We ran r2SCAN+rVV10 on magnesium indium sulfide (space group P3m1) and found that its volume is 23.8 Å^3/atom. Measurements on MgIn2S4 (Fd-3m) find a volume of 21.80 Å³/atom (diffraction).
We ran HSE on Sc(CN2)Cl (space group Pmma) and found that its calculated minimum vertical gap between the valence and conduction bands is 3.84 eV.
When KCrCl3 (space group Pnma) is calculated with r2SCAN+rVV10, the volume is 23.3 Å^3/atom.
When calcium hafnate (space group Pnma) is calculated with HSE, the calculated minimum vertical gap between the valence and conduction bands is 5.49 eV.
We ran HSE on CaLa3Ni4O12 (space group P-42m) and found that its HSE06 band gap is 0.00 eV.
When β-cadmium metaphosphate is calculated with r²SCAN, the volume is 13.0 Å^3/atom. In experiments on CdP2O6 (C2/c), the volume is 13.41 Å³/atom (296 K, diffraction).
We ran PBEsol+DMFT at 600 K, paramagnetic on rhodochrosite (manganese carbonate) (double counting: following, kelvin: 600) and found that its paramagnetic DFT+DMFT gap is 4.7 eV, its largest long-lived local moment along one axis in paramagnetic DMFT is 4.9 Bohr magnetons and its maximum instantaneous local moment along a single axis (DMFT) is 4.87 Bohr magnetons.
When CsPtUNSe (space group P4/nmm) is calculated with GGA-PBE, the formation enthalpy is -0.94 eV/atom.